{"compound": "intermetallic MgAg2Al2", "space_group": "C2/m", "system": "biaxial ε∥ = +2.4%, (001) plane", "method": "r2SCAN", "cell volume per atom [Å³ per atom]": 18}
{"compound": "In5Ga2P5As2", "space_group": "R3m", "system": "pressure: 3 GPa", "method": "PET-OMat-S (machine-learned potential)", "cell volume per atom [Å³ per atom]": 25}
{"compound": "Sn3Pb3S2Se4", "space_group": "C2", "method": "PBEsol", "cell volume per atom [Å³ per atom]": 26}
{"compound": "Cs2Na3LiBiAs", "space_group": "Pm", "method": "PBEsol+D3", "cell volume per atom [Å³ per atom]": 33}
{"compound": "arsenic triselenide", "space_group": "R-3m", "system": "biaxial ε∥ = +1.2%, (0001) plane", "method": "optPBE-vdW", "cell volume per atom [Å³ per atom]": 25, "observed": "unstrained As2Se3 (P21/c): volume 25.93 Å³/atom (diffraction)"}
{"compound": "Ga2Al5P4Bi3", "space_group": "R3m", "method": "PBEsol", "cell volume per atom [Å³ per atom]": 25}
{"compound": "Ca4GeSe5", "space_group": "I4", "method": "HSE06", "cell volume per atom [Å³ per atom]": 26}
{"compound": "InSe", "space_group": "Pnnm", "method": "WC", "remark": "doubtful: it relaxed to a cell whose proportions differ from the given one's by over 8%", "cell volume per atom [Å³ per atom]": 26}